Calculated properties

PtSn4-type IrSn4; CHGNet 0.3.0 (machine-learned potential); cell volume per atom 24.0 A^3/atom; vs measured: IrSn4 (I41/acd): volume 22.66 Å³/atom (diffraction)
Fe3Ni5 (space group R-3m); PET-OMat-S (machine-learned potential); cell volume per atom 11.1 A^3/atom
SrPdPO6 (space group P312); HSE06 hybrid DFT (remark: without LO-TO splitting); highest-frequency Γ mode without LO–TO splitting 771 1/cm
RuCo2Ni2Si10 (space group R3m); r2SCAN+rVV10 (remark: doubtful: it includes the strain energy of another functional's geometry); ΔHf -0.39 eV per atom
Ge2Si (space group I4/mmm), started as MoSi2 type; r2SCAN meta-GGA; calculated density 5.072 g/cm³; average nearest-neighbor distance 2.686 angstrom; unit-cell edge length a 3.232 angstrom; lattice constant c 10.86 angstrom; minimum Si–neighbor distance d_min 2.686 angstrom
stannite copper zinc germanium selenide, +1.5% biaxial strain in the (110) plane; PET-OMat-S (machine-learned potential); cell volume per atom 23.0 A^3/atom; vs measured: unstrained Cu2ZnGeSe4 (I-42m): volume 21.73 Å³/atom (diffraction)
AgCu2SbS4 (space group I-42m); SCAN0; theoretical minimum direct band gap 1.462 eV
Fe13CoIr2 (space group P4/mmm); MACE-MPA-0 (machine-learned potential); C44 126.0 GPa; VRH Poisson's ratio 0.309; speed of sound (longitudinal, polycrystalline) 5.725 km/s; transverse sound velocity vt of the polycrystalline aggregate 3.007 km/s; elastic Debye temperature θD 433.5 K
NaCl-type yttrium monosulfide; DFT (PBEsol); bulk modulus K 104 GPa; vs measured: bulk modulus 96.9 GPa (single crystal, sound velocity at 30 MHz)
FeZn6 (space group Fm-3m); DFT (PBEsol); magnetization M 0.14 μ_B/atom
AuZn5 (space group Cmmm); HSE06 hybrid DFT; density of electronic states g(E) within roughly 0.2 eV on either side of the Fermi level 0.219 states/eV per atom
ordered Hf0.5Ti0.5VSeTe3 (space group P1); HSE06+D3(BJ) (remark: doubtful: it includes the strain energy of another functional's geometry); ΔHf -0.78 eV per atom
Mg6O5Se (space group C2/m); DFT (PBEsol); mean electronic dielectric constant ε∞ 3.895; polarization-averaged long-wavelength refractive index 1.974
GeSnO3 (space group Pm-3m); HSE06+BSE; reflectance (589 nm) 22.45 %; 589 nm refractive index 2.801
Ta2SnS2Se4 (space group P3m1); DFT-LDA; ΔHf -0.63 eV per atom
YAg2Ga2 (space group I4/mmm), on the lattice of YAg2Al2; HSE06 hybrid DFT; theoretical E_gap 0.00 eV
tetramanganese nitride (Mn4N) (space group Pm-3m), +1.5% biaxial strain in the (110) plane; MS1; magnetization M 2.03 μ_B/atom; vs measured: unstrained Mn4N (Pm-3m): saturation moment per atom 0.2 μB
Ni5In2 (space group Cccm); HSE06 hybrid DFT (remark: doubtful: it includes the strain energy of another functional's geometry); ΔHf -0.04 eV per atom
FeCo4Pt6Zn (space group Pmm2); DFT (PBEsol); ΔHf -0.15 eV per atom
PtPdSi (space group Pnma); vdW-DF3-opt1 (remark: doubtful: it includes the strain energy of another functional's geometry); ΔHf -0.71 eV per atom
GaSb3S2Se2Te2 (space group Cm); B3LYP; theoretical minimum direct band gap 1.230 eV
Sn2Te3 (space group P1); LAK; theoretical minimum direct band gap 0.848 eV
Cd6HgS3Te4 (space group R3m); PET-MAD-S 1.6 (machine-learned potential); bulk modulus K 44 GPa
AsCl3 (space group R-3), at 8 GPa; DSH; theoretical E_gap 4.70 eV